{"formula": "CdZn4S5", "sg": "R3m", "case": "+5.4% shear strain between [0001] and [11-20]", "xc": "RS-DDH", "calculated lowest direct bandgap [eV]": 2.900, "experimental value": "CdZn4S5 (alloy, F-43m): band gap = 3.25 eV (film, 190 nm, optical absorption)"}
{"formula": "Hf1 O8 Ti3", "sg": "P2/m", "xc": "HSE06", "calculated lowest direct bandgap [eV]": 3.598}
{"formula": "CaIrO3-type magnesium metasilicate", "xc": "HSE06", "calculated lowest direct bandgap [eV]": 7.038, "experimental value": "MgSiO3 (enstatite, Pbca): band gap = 8.8 eV (300 K, normal-incidence specular reflectance)"}
{"formula": "Ca4BiTeSBr", "sg": "I-4m2", "xc": "HSE06", "calculated lowest direct bandgap [eV]": 1.923}
{"formula": "scheelite-type scandium orthovanadate", "sg": "I41/a", "case": "-1.5% biaxial strain in the (001) plane", "xc": "r²SCANh", "calculated lowest direct bandgap [eV]": 3.770, "energy difference ΔE with respect to the unstrained lattice [meV atom⁻¹]": 5.561, "average in-plane normal stress (+ tensile, − compressive) [GPa]": -5.869, "experimental value": "unstrained ScVO4 (I41/amd): optical gap = 3.49 eV (77 K, lowest band of the luminescence excitation spectrum)"}
{"formula": "ferroelectric lithium metatantalate", "sg": "R3c", "case": "+0.8% biaxial strain in the (10-10) plane", "xc": "HSE06", "calculated lowest direct bandgap [eV]": 5.375, "experimental value": "unstrained LiTaO3 (R3c): smallest direct gap = 4.9 eV (298 K)"}
{"formula": "Au4 Cs2 K1 Rb1 Se4", "sg": "Imm2", "case": "-1% uniaxial strain along [100]", "xc": "HSE06", "calculated lowest direct bandgap [eV]": 2.884}
{"formula": "chalcopyrite cadmium germanium diphosphide", "case": "-0.5% biaxial strain in the (001) plane", "xc": "SCAN+rVV10", "calculated lowest direct bandgap [eV]": 1.220, "experimental value": "CdGeP2 (chalcopyrite, I-42d): band gap = 1.72 eV (300 K, direct, undoped)"}